Simulation summary

With HSE06, we obtain for hR6-CaSi2 (remark: doubtful: it includes the strain energy of another functional's geometry) a formation enthalpy of -0.37 eV/atom. In experiments on CaSi2 (R-3m), the formation enthalpy is -113 kJ/mol, or -0.392 eV per atom (give or take 0.017, at 298 K, from vapour pressures by Knudsen effusion).
Calculations on MoAl4 [Cm] with r²SCAN+SOC yield a DOS within ~0.4 eV of EF of 0.336 states/eV per atom.
With BEEF-vdW, we obtain for the point defect Pd_Cu in monoclinic Hf3Cu2Al7 [No. 12] (substituted fraction x = 1/6) (remark: doubtful: it includes the strain energy of another functional's geometry) an energy of substitution of -1.44 eV.
Calculations on tetragonal Nb2WCrC2 [No. 99] with MGGAC yield a DOS within ~0.4 eV of EF of 0.492 states/eV per atom.